crystal & space group & system & theory & remark & calculated band gap [eV] & experiment \\
\hline
1T-SnS2 & - & - & sX-LDA & - & 1.91 & band gap 2.25 eV (2H polytype, hexagonal layered, single crystal, 300 K, FTIR optical absorption) \\
defect chalcopyrite CdGa2Te4 & #82 & on the lattice of MgGa2Te4 & DFT (PBEsol) & - & 1.13 & - \\
Rh3Pt3Au2Zn4 & #139 & - & HISS & - & 0.00 & - \\
CsLiGeF6 & P312 & -3% biaxial strain in the (0001) plane & hybrid DFT (HSE06) & - & 8.52 & - \\
Zn2SnGeO6 & #146 & - & r2SCAN+rVV10 & - & 2.60 & - \\
Li2BaI4 & C2/m & - & hybrid DFT (HSE06) & doubtful: two programs disagree under PBEsol & 4.98 & - \\
Al7PSb6 & I-4m2 & - & M06-2X & - & 3.35 & - \\
Hf4TaW3Si4 & I-42m & -2.25% biaxial strain in the (001) plane, other dimensions held & DFT-LDA & - & 0.00 & - \\
LiCd2GaS4 & #121 & +3% biaxial strain in the (001) plane, other dimensions held & HSE03 & - & 2.67 & - \\
Fe2IrZn & #123 & - & hybrid DFT (HSE06) & - & 0.00 & - \\
Ag2ZnGeS3Te & #8 & - & DD-r2SCANH & - & 1.20 & - \\
Sc4GeSe2O & #10 & - & hybrid DFT (HSE06) & - & 0.00 & - \\
hexagonal Li3P & - & at 3 GPa & DFT (PBEsol) & - & 0.51 & - \\
ilmenite-type MgGeO3 & - & +1% uniaxial strain along [0001] & ωB97X & - & 11.07 & unstrained MgGeO3 (Pbca): optical gap 5.68 eV (polycrystal, 295 K, diffuse reflectance) \\
NaSr2InI6 & #146 & - & HISS & - & 4.10 & - \\
C2H3HgClN & P21/m & - & rVV10 & - & 0.00 & - \\